HSE06 hybrid DFT run on ilmenite-type NaMnCl3 finished: high-frequency dielectric constant = 2.79, index of refraction = 1.67, birefringence = 0.038, electronic zero-frequency reflectivity R(0) = 0.063, electronic contribution to the polarizability = 10.5 Å³ per formula unit
r2SCAN meta-GGA run on AlCrRhO6 [P42nm], T/K = 600 finished: ω at 50% κ_ph accumulation (100 nm grains) = 123 1/cm, ω at 90% κ_ph accumulation (100 nm grains) = 293 1/cm
r2SCAN meta-GGA run on CuBS2 [I-42d] (remark: without LO-TO splitting) finished: maximum zone-center phonon frequency (no LO-TO splitting) = 653 1/cm
r2SCAN meta-GGA run on TaW3 [Fm-3m] finished: mean coefficient of linear thermal expansion at 100 K = 3.1 ppm/°C, mean coefficient of linear thermal expansion at 200 K = 4.3 ppm/°C, mean coefficient of linear thermal expansion at 300 K = 4.6 ppm/°C, mean coefficient of linear thermal expansion at 400 K = 4.7 ppm/°C, mean coefficient of linear thermal expansion at 500 K = 4.7 ppm/°C, mean coefficient of linear thermal expansion at 700 K = 4.8 ppm/°C
r2SCAN meta-GGA run on Tm2Pd2Pb [P4/mbm] finished: superconducting energy gap in the absence of 4f moments = 0.024 meV, λ_L (no 4f moments) = 51 nm, superconducting ξ with 4f magnetism excluded = 3700 nm, electronic heat capacity coefficient renormalised by electron-phonon coupling = 7.8 mJ/(K² mol of formula units), D(E_F) including both spins = 0.47 per eV per atom, Drude plasma frequency = 4.6 eV
r2SCAN+U run on BaCo2V2O8 [I41/acd] finished: volume = 12.6 Å3/atom [lab value: volume = 12.55 Å³/atom (298 K, diffraction)]
r2SCAN meta-GGA run on MnAuSn [F-43m] (remark: without LO-TO splitting) finished: maximum zone-center phonon frequency (no LO-TO splitting) = 157 1/cm
r2SCAN+SOC run on HfCuGe [I4/mmm], n-type carriers (remark: The undoped crystal's own electrons and holes change the coefficient by 10 μV/K or more up to 10²¹ per cm³ at 300 K, up to 10²¹ at 600 K and up to 10²¹ at 900 K, and the second set's often at heavier doping and lower temperature too. Those values, of which some even have their sign reversed, hang on the overlap, and on giving electrons and holes the same relaxation time. HSE06 gives these bands no gap) finished: Seebeck coefficient at 900 K and a carrier concentration of 1e+18 cm⁻³ = 1 μV/K, Seebeck coefficient at 900 K and a carrier concentration of 1e+19 cm⁻³ = 1 μV/K, Seebeck coefficient at 900 K and a carrier concentration of 1e+20 cm⁻³ = 1 μV/K, Seebeck coefficient at 900 K and a carrier concentration of 1e+21 cm⁻³ = 2 μV/K
r2SCAN meta-GGA run on CaAl2SiO6 [C2] finished: largest linear electro-optic coefficient = 0.49 pm/V, max. electro-optic FOM (n³r) = 2.51 pm/V, max. EO figure of merit n³r/ε_r (ε_r parallel to the field) = 0.30 pm/V
r2SCAN and r2SCAN+rVV10 run on MoTe2 [P-6m2] finished: high-frequency dielectric constant = 14.4, ionic contribution to the dielectric constant = 1.05, index of refraction = 3.80, birefringence = 1.604, electronic zero-frequency reflectivity R(0) = 0.340, electronic contribution to the polarizability = 15.5 Å³ per formula unit [lab value: MoTe2 (2H, P63/mmc): electronic permittivity = 8.4 (along c, 77 K, derived from reflectance at 1.6 um, liquid-nitrogen temperature), refractive index = 4.84 (at 1550 nm, in the basal plane, spectroscopic ellipsometry); MoTe2 (P63/mmc): size of the birefringence = 1.54 (roughly, negative, for light of 1,550 nm, by spectroscopic ellipsometry, on exfoliated multilayer flakes)]
r2SCAN meta-GGA run on LiNdP4O12 [C2/c], T/K = 300 finished: force from third-order IFCs as % of that from second-order IFCs at classical thermal displacements = 13, % of heat-carrying phonon scattering from 4ph processes = 15, percentage contribution of tunneling to thermal conductivity = 10
r2SCAN meta-GGA run on Nb3B3C [Cmcm] finished: a-axis plasma energy = 4.7 eV, ħω_p,b = 2.5 eV, plasma frequency ω_p along c = 4.7 eV